DFT results

evGW0@r2SCAN run on GaAsSSe3 (P1) finished: calculated lowest direct bandgap = 2.448 eV
r²SCAN run on TaMo8 (I4/mmm, tetragonal), +1.5% [001]/[100] shear strain finished: average nearest-neighbour interatomic distance = 2.705 Å, minimum first-shell distance around Mo = 2.679 Å, largest Mo–ligand distance in the first coordination shell = 2.781 Å
GGA-PBEsol run on BaSrGa2 (P4/mmm, tetragonal) finished: DOS near EF (about ±0.2 eV) = 0.640 states/eV per atom, mean carrier speed at the Fermi energy = 5.082 10⁵ m/s, polycrystalline shear modulus in the Voigt-Reuss-Hill approximation = 19.90 GPa, aggregate Young's modulus Y (VRH) = 49.17 GPa, single-crystal elastic constant C11 = 46.32 GPa, single-crystal elastic constant C12 = 21.67 GPa
MN12-L run on half-Heusler ZrIrSb, (001) in-plane biaxial strain of -2.4% finished: calculated Eg = 1.64 eV; vs expt.: unstrained ZrIrSb (F-43m): optical gap 1.9 eV (diffuse reflectance)